Formula	Space group	experimental value	Method	Remark	Magnetic moment per atom [μ_B/atom]
monoclinic Ag₂MgGeO₄	#7	-	r²SCAN	-	0.00
orthorhombic ScCoSn	#62	-	r²SCAN	-	0.00
tetragonal MgBeTe₂	#122	-	r²SCAN+rVV10	-	0.00
hexagonal UCoSn	#189	saturation moment per atom 0.4033 μB	r²SCAN	-	0.71
γ-SeO₂	-	-	r²SCAN+rVV10	-	0.00
Sc2Ga2S	R-3m	-	r²SCAN	-	0.00
tetragonal ScMn₄Ga₄Al₄	#139	-	r²SCAN	-	0.79
monoclinic Ba₂CaCoNb₂F₁₄	#15	-	r²SCAN+U	the magnetic order is undecided	0.05
V4CrOs	Cmmm	-	r²SCAN	-	0.00
DyNbO4	I41/a	-	HSE	4f moments left out	0.00
tetragonal Mn₅Ga₂Si	#139	-	r²SCAN	the magnetic order is undecided	0.84
tetragonal LiSn₄Se₅	#87	-	r²SCAN	-	0.00
ScNi2Al	Fm-3m	-	revTPSS	-	0.00
trigonal NdPdI	#164	-	r²SCAN+rVV10	4f moments left out	0.00
orthorhombic BaPdCd₂	#63	-	r²SCAN	-	0.00
monoclinic SrTe₃O₈	#15	-	HSE	-	0.00
orthorhombic SnWO₄	-	-	r²SCAN+rVV10	-	0.00
orthorhombic CrGeO₄	#65	-	r²SCAN	-	0.33
rhombohedral Rh₃HgPbS₂	#166	-	r²SCAN	-	0.00
orthorhombic Sc₅SbSe₄	#71	-	r²SCAN	-	0.00
hexagonal Ni₂SbTe	#187	-	r²SCAN	-	0.00
hexagonal Y₄GeN₃	#194	-	r²SCAN	-	0.00
monoclinic BiScTe₃	#10	-	r²SCAN+rVV10	-	0.00
tetragonal BaLaMgRuO₆	#82	-	r²SCAN	-	0.00